Calculated properties

8H-zinc sulfide in P63mc, biaxially strained by -3.6% in the (10-10) plane by hybrid DFT (HSE06) -> calculated band gap 3.35 eV [measured: unstrained ZnS (8H, P63mc): band gap 3.83 eV]
ClLa2N in R-3m by MACE-MPA-0 (machine-learned potential) -> Voigt–Reuss–Hill shear modulus 31.60 GPa, Hill Young's modulus E_H 81.19 GPa, elastic constant C11 104.3 GPa, elastic constant C12 44.42 GPa, elastic constant C13 37.95 GPa, elastic constant C33 115.8 GPa
NbMoN2 in Pnnm by DFT (r2SCAN) -> mean density of states in a window of roughly ±0.2 eV centred on E_F 0.444 states/eV per atom
rubidium potassium copper oxide (Rb3KCu4O4) in Imm2 by hybrid DFT (HSE06) -> calculated density 3.567 g/cm3, mean NN distance 2.149 Å, lattice parameter a 5.411 Å, lattice parameter b 10.16 Å, lattice parameter c 10.39 Å, average bond length from K to its 2 closest atoms 2.801 Å
hexagonal perovskite barium nickelate, biaxially strained by +2% in the (0001) plane by DFT (PBEsol) -> calculated minimum direct band gap 1.202 eV
barium aluminum tantalate in Fm-3m by Hartree-Fock -> calculated minimum direct band gap 13.64 eV
MgCdHg2Se4 in I-42m by DFT (LDA) (remark: doubtful: the gap is so narrow that the bands may be inverted) -> electron band mass 0.03 m_e
Ba2La2Cu2S4TeSe in Amm2 by PBEsol+D3 -> electron band mass 0.73 m_e
Ti2ZrNi intermetallic in P4/mmm by DFT (r2SCAN) -> resistivity–mean free path product in the basal plane 11.58 10⁻¹⁶ Ω m², ρ_0 × λ (∥ c) 12.80 10⁻¹⁶ Ω m²
CuF6Ge in P-1, biaxially strained by -1.5% in the (001) plane by r2SCAN+rVV10 -> highest spin moment of any atom 0.822 Bohr magnetons
TaCo2Al intermetallic in Fm-3m by M06-SX -> mean density of states in a window of roughly ±0.2 eV centred on E_F 0.141 states/eV per atom, spin polarization near the Fermi level 56.02 %, highest spin moment of any atom 1.417 Bohr magnetons [measured: ordered moment 0.75 μB (for Co)]
Cu2HgGeTe2SSe in Cm, +2.4% uniaxial strain along [001] by DFT (PBEsol) -> mean density of states in a window of roughly ±0.2 eV centred on E_F 0.107 states/eV per atom, total energy per atom referenced to zero strain 2.895 meV/atom, tension-positive uniaxial stress 1.590 GPa
Cd7S4Se2Te in Cm by PET-MAD-S 1.6 (machine-learned potential) -> K_0 53 GPa
cesium silver bromide (Cs3Ag2Br) in P4/mmm by hybrid DFT (HSE06) (remark: without LO-TO splitting) -> highest phonon wavenumber at q = 0 (without LO–TO splitting) 75 cm⁻¹
As3B3GaP in P3m1 by hybrid DFT (HSE06) (remark: without LO-TO splitting) -> highest phonon wavenumber at q = 0 (without LO–TO splitting) 738 cm⁻¹
CdCu2S2SnTe2 in Fmm2, under 1 GPa by DFT (PBEsol) -> mean density of states in a window of roughly ±0.2 eV centred on E_F 0.078 states/eV per atom